At the r2SCAN+D4 level, rhombohedral Be2Zn3Te5 (R3m) shows a directionally averaged hole effective mass (harmonic mean) of 0.289 mₑ. At the r²SCAN level, Ta7Ir (Im-3m) shows a density of electronic states g(E) within roughly 0.2 eV on either side of the Fermi level of 0.860 states/eV per atom, a Hill-averaged shear modulus GH of 51.90 GPa, a modulus of elasticity (Hill average) of 144.6 GPa, a single-crystal elastic constant C11 of 318.3 GPa, a single-crystal elastic constant C12 of 177.6 GPa and a single-crystal elastic constant C44 of 42.27 GPa. According to r²SCAN, Zn4MnSe4Te (I-4) has a highest spin magnetic moment among all atomic sites of 4.444 μ_B and a M_orb for the most magnetic atomic species of 0.011 μ_B. At the HSE06 level, tetragonal CuSiP2 (I-42d) shows an E_f of -0.10 eV/atom. At the PET-OMat-S (machine-learned potential) level, Bi2AsTe (R-3m) shows a Hill-averaged shear modulus GH of 12.40 GPa, a modulus of elasticity (Hill average) of 34.58 GPa, a single-crystal elastic constant C11 of 79.28 GPa, a single-crystal elastic constant C12 of 56.87 GPa, a single-crystal elastic constant C13 of 46.04 GPa and a single-crystal elastic constant C33 of 54.13 GPa. According to PBEsol, rhombohedral Hg2Zn5S5Se2 (R3m) (ε_biax = +1.6% in the (0001) plane) has a directionally averaged hole effective mass (harmonic mean) of 0.262 mₑ, a ΔE vs. the undeformed cell of 3.887 meV per atom and an average of the two in-plane principal stresses (tension taken as positive) of 1.846 GPa. At the r²SCAN level, monoclinic RbKCo4Te4 (C2/m) (FM ordering) shows a density of electronic states g(E) within roughly 0.2 eV on either side of the Fermi level of 0.592 states/eV per atom, a spin polarization P close to the Fermi level of -16.10 % and a highest spin magnetic moment among all atomic sites of 1.700 μ_B. When unstrained LaCuO2 (R-3m) is measured, the volume is 18.10 Å³/atom (diffraction). According to vdW-DF, 3R-LaCuO2 (ε_biax = +3% in the (11-20) plane) has a V/N of 20.0 Å^3/atom. At the PET-MAD-S 1.6 (machine-learned potential) level, orthorhombic ordered W0.5Mo0.5Se2 (Cmm2) (remark: doubtful: it includes the strain energy of another functional's geometry) shows an E_f of -0.68 eV/atom. According to PBEsol, tetragonal ordered Cd0.25Zn0.75O (P-4m2) (ε_biax = -0.75% in the (001) plane) has a ΔE vs. the undeformed cell of 0.391 meV per atom and an average of the two in-plane principal stresses (tension taken as positive) of -0.615 GPa. According to GFN1-xTB (tight binding), tetragonal TaIr8 (I4/mmm) has a V/N of 14.8 Å^3/atom. According to PBEsol, ZrNi4Sb (F-43m) (+2.4% biaxial strain in the (001) plane, other dimensions held) has a calculated band gap Eg of 0.00 eV. At the r²SCAN level, Zn2OCl2 (Fddd) (+1.5% uniaxial strain along [001]) shows a CBM effective mass of 0.32 mₑ. According to HSE06, TaW7 (Cmmm) has a density of electronic states g(E) within roughly 0.2 eV on either side of the Fermi level of 0.281 states/eV per atom and an energy relative to the Immm phase of 0.55 meV per atom. According to HSE06, tetragonal Pd2CuSn (P4/mmm) (external pressure of 2 GPa) (remark: without LO-TO splitting) has a highest optical phonon frequency at Γ of 203 1/cm. At the MACE-MPA-0 (machine-learned potential) level, Ba8LaYSe10 (P4) shows an E_f of -1.98 eV/atom.